PET-OMAD-S (machine-learned potential) gives HfZr5GaBi2 (space group Amm2) a V/N of 22.0 Å3/atom. r²SCAN gives ThNiSi (space group I41md) a V/N of 19.4 Å3/atom. HSE06 gives RbTlS (space group P3m1) a V/N of 35.3 Å3/atom. r²SCAN gives Sc10SnSiSe8 (space group P4/m) a V/N of 21.0 Å3/atom. r²SCAN predicts that PbBiAsO6 (space group P312) has a V/N of 14.4 Å3/atom. PET-OMat-S (machine-learned potential) gives TiPdAu2 (space group Pmmn) a V/N of 16.4 Å3/atom. GFN1-xTB (tight binding) predicts that Al5GaP2As4 (space group C2) has a V/N of 17.0 Å3/atom. PBEsol gives HfAgGe2 (space group P4/nmm) a V/N of 17.3 Å3/atom. SevenNet-0 (machine-learned potential) gives K2BaCd2Te4 (space group C2/m) a V/N of 39.8 Å3/atom. PBEsol gives Fe2NiSn3 (space group Cmmm) a V/N of 16.9 Å3/atom. HSE06 gives AgCu2GaTe4 (space group Amm2) a V/N of 27.8 Å3/atom. PET-OMat-S (machine-learned potential) gives Ca2CoWO6 (space group Fm-3m) a V/N of 12.4 Å3/atom. In the lab, Ca2CoWO6 (P21/c) shows a volume of 11.67 Å³/atom (diffraction). r²SCAN predicts that In2AlTe4 (space group I-42m) (remark: doubtful: it relaxed to a cell whose proportions differ from the given one's by over 8%) has a V/N of 36.4 Å3/atom. r²SCAN gives Ga2SeS4 (space group I4/m) a V/N of 22.2 Å3/atom. PBEsol predicts that Y3In3Se5S (space group Cm) has a V/N of 26.9 Å3/atom. PBEsol predicts that MgYPd4SnPb (space group C2/m) has a V/N of 18.1 Å3/atom.